DFT results

Fe2PtPd (Pmmm, orthorhombic) was studied in GGA-PBEsol, where its Poisson's ratio (Voigt–Reuss–Hill average) equals 0.298, its longitudinal sound speed in the polycrystalline material equals 5.174 km/s, its polycrystalline shear wave velocity equals 2.774 km/s and its Debye temperature from elastic constants equals 389.4 K.
Within GGA-PBEsol, Mg3La (Fm-3m, cubic) is found to have a Poisson's ratio (Voigt–Reuss–Hill average) of 0.218, a longitudinal sound speed in the polycrystalline material of 4.721 km/s, a polycrystalline shear wave velocity of 2.834 km/s and a Debye temperature from elastic constants of 316.8 K.
Experiment gives Ge (Fd-3m) a Poisson's ratio of 0.278 (diamond cubic, 125 to 375 K), a longitudinal speed of sound of 5.18 km/s (293 K), a transverse speed of sound of 3.1 km/s (293 K) and a Debye temperature of 374 K (pure). Within LDA, diamond-cubic Ge is found to have a Poisson's ratio (Voigt–Reuss–Hill average) of 0.221, a longitudinal sound speed in the polycrystalline material of 5.077 km/s, a polycrystalline shear wave velocity of 3.037 km/s and a Debye temperature from elastic constants of 355.3 K.
LiMg7 (Im-3m, cubic) was studied in MEAM (force field), where its Poisson's ratio (Voigt–Reuss–Hill average) equals 0.278.
Within PET-OMat-S (machine-learned potential), MgAg2 (Fd-3m) is found to have a Poisson's ratio (Voigt–Reuss–Hill average) of 0.377, a longitudinal sound speed in the polycrystalline material of 3.639 km/s, a polycrystalline shear wave velocity of 1.617 km/s and a Debye temperature from elastic constants of 200.5 K.
Within RPBE, Sr3In (Fm-3m, cubic) is found to have a Poisson's ratio (Voigt–Reuss–Hill average) of 0.315.
In the lab, GaP (F-43m) shows a Poisson's ratio of 0.31 (single crystal), a longitudinal speed of sound of 6.32 km/s (298 K), a transverse speed of sound of 3.75 km/s and a Debye temperature of 436 K (calorimetric, low-temperature limit). zinc-blende GaP (F-43m) was studied in GGA-PBE, where its Poisson's ratio (Voigt–Reuss–Hill average) equals 0.228, its longitudinal sound speed in the polycrystalline material equals 6.016 km/s, its polycrystalline shear wave velocity equals 3.571 km/s and its Debye temperature from elastic constants equals 427.6 K.
Experimentally, HfN (Fm-3m) has a Poisson's ratio of 0.25 (cubic) and a Debye temperature of 291 K (NaCl type, 298 K, diffraction, X-ray Debye-Waller factors). rock-salt HfN (Fm-3m) was studied in WC, where its Poisson's ratio (Voigt–Reuss–Hill average) equals 0.260, its longitudinal sound speed in the polycrystalline material equals 6.023 km/s, its polycrystalline shear wave velocity equals 3.430 km/s and its Debye temperature from elastic constants equals 503.1 K.
In experiments on Cu (Fm-3m), the Poisson's ratio is 0.33 (polycrystal, cast), the longitudinal speed of sound is 4660 m/s, or 4.66 km/s (ultrasonic), the transverse speed of sound is 2300 m/s (298 K) and the Debye temperature is 340 K (approximate). fcc Cu was studied in LDA, where its Poisson's ratio (Voigt–Reuss–Hill average) equals 0.341, its longitudinal sound speed in the polycrystalline material equals 5.524 km/s, its polycrystalline shear wave velocity equals 2.713 km/s and its Debye temperature from elastic constants equals 410.1 K.
Experimentally, Fe (Im-3m) has a transverse speed of sound of 3.25 km/s (298 K, isotropic average from elastic moduli). Experimentally, Fe (phase not stated) has a longitudinal speed of sound of 5.95 km/s (polycrystal, 293 K, isotropic, unbounded solid). Experimentally, Fe (α, Im-3m) has a Debye temperature of 467 K (bulk). Experimentally, Fe (α, bcc, Im-3m) has a Poisson's ratio of 0.28. Fe (Fm-3m, cubic) was studied in LDA (remark: doubtful), where its Poisson's ratio (Voigt–Reuss–Hill average) equals 0.257, its longitudinal sound speed in the polycrystalline material equals 7.957 km/s, its polycrystalline shear wave velocity equals 4.552 km/s and its Debye temperature from elastic constants equals 708.0 K.
In the lab, Rh (Fm-3m) shows a Poisson's ratio of 0.26 (fcc), a longitudinal speed of sound of 6194 m/s (fcc), a transverse speed of sound of 3470 m/s and a Debye temperature of 480 K (0 K). Within GGA-PBE, Rh (Fm-3m, cubic) is found to have a Poisson's ratio (Voigt–Reuss–Hill average) of 0.252, a longitudinal sound speed in the polycrystalline material of 6.257 km/s, a polycrystalline shear wave velocity of 3.604 km/s and a Debye temperature from elastic constants of 491.9 K.
Experimentally, Ir (Fm-3m) has a Poisson's ratio of 0.26 (fcc, 293 K), a longitudinal speed of sound of 5.32 km/s (polycrystal), a transverse speed of sound of 3.145 km/s (298 K, quasi-isotropic) and a Debye temperature of 425 K (fcc, 0 K). Within GGA-PBE, fcc Ir (Fm-3m, cubic) is found to have a Poisson's ratio (Voigt–Reuss–Hill average) of 0.241, a longitudinal sound speed in the polycrystalline material of 5.412 km/s, a polycrystalline shear wave velocity of 3.162 km/s and a Debye temperature from elastic constants of 428.0 K.
NaCdGa2 (Fm-3m, cubic) was studied in MACE-MPA-0 (machine-learned potential), where its Poisson's ratio (Voigt–Reuss–Hill average) equals 0.374.
Measurements on Ru (P63/mmc) find a Poisson's ratio of 0.245 (single crystal, Hill average of measured single-crystal constants) and a Debye temperature of 600 K (0 K). Measurements on Ru (hcp, P63/mmc) find a longitudinal speed of sound of 6534 m/s, or 6.534 km/s and a transverse speed of sound of 3740 m/s, or 3.74 km/s. Within PBEsol+D3(BJ)-ATM, Ru (Fm-3m, cubic) is found to have a Poisson's ratio (Voigt–Reuss–Hill average) of 0.250, a longitudinal sound speed in the polycrystalline material of 7.118 km/s, a polycrystalline shear wave velocity of 4.107 km/s and a Debye temperature from elastic constants of 574.9 K.
Within GGA-PBE, Cu3AgO2 (R-3m, rhombohedral) (remark: doubtful) is found to have a Poisson's ratio (Voigt–Reuss–Hill average) of 0.437 and a longitudinal sound speed in the polycrystalline material of 3.679 km/s.